First-principles data

We ran HSE06 on LiAg₄F₅ [P3m1] and found that its theoretical minimum direct band gap is 0.65 eV. When AgFe₂GaTe₄ [I4̄2m] is calculated with HSE06, the theoretical minimum direct band gap is 2.07 eV. In the lab, TlInSe2 (I4/mcm) shows a smallest direct gap of 1.36 eV (TlSe type, single crystal, forbidden direct transition, extrapolated to zero pressure, optical absorption). When tetragonal TlInSe₂ [I4/mcm] is calculated with HSE06, the theoretical minimum direct band gap is 1.11 eV. We ran HSE06 on K₂NaCl₃ [P3̄m1] and found that its theoretical minimum direct band gap is 6.52 eV. As measured, FeO (cubic, Fm-3m) has a density of 6 g/cm³ (298 K). When FeO [C2/c] is calculated with HSE06, the theoretical minimum direct band gap is 2.40 eV, the D_calc is 5.85 g/cm3 and the decomposition energy (negative if stable) is -2 meV per atom. We ran r²SCAN0 on KBaP₃O₉·3H₂O [P1̄] and found that its theoretical minimum direct band gap is 8.31 eV, its D_calc is 2.77 g/cm3 and its decomposition energy (negative if stable) is 39 meV per atom. When Li₃Fe₃OF₇ [Cc] is calculated with HSE06, the theoretical minimum direct band gap is 3.84 eV. Measurements on CdTe (F-43m) find a band gap of 1.56 eV (zincblende, 300 K). We ran HSE06 on zinc-blende CdTe [F-43m] and found that its theoretical minimum direct band gap is 1.57 eV. We ran r²SCAN+U on TiV2O4 [Imma] and found that its theoretical minimum direct band gap is 1.07 eV. We ran HSE06 on Ca₂BiO₂(AsO₄) [Cmc2₁] and found that its theoretical minimum direct band gap is 4.58 eV and its theoretical SOC-corrected band gap is 4.15 eV. We ran HSE06 on Na₂H₄Te₂O₇ [P1̄] and found that its theoretical minimum direct band gap is 5.09 eV. Experiment gives Zn2SiO4 (willemite, R-3) a band gap of 5.4 eV. When Zn₂SiO₄ phase II is calculated with HSE06, the theoretical minimum direct band gap is 4.81 eV. We ran HSE06 on LiBrO₄·3H₂O [P6₃mc] and found that its theoretical minimum direct band gap is 5.63 eV and its theoretical SOC-corrected band gap is 5.60 eV. We ran HSE06 on NaSbTeO₆ [Imma] and found that its theoretical minimum direct band gap is 3.06 eV. When Sr3Al2As4 [C2/c] is calculated with HSE06, the theoretical minimum direct band gap is 1.78 eV and the theoretical SOC-corrected band gap is 1.75 eV. In the lab, Ag2CdSiS4 (Pmn21) shows a band gap of 2.56 eV (powder, diffuse reflectance). We ran HSE06 on wurtz-stannite Ag₂CdSiS₄ and found that its theoretical minimum direct band gap is 2.24 eV.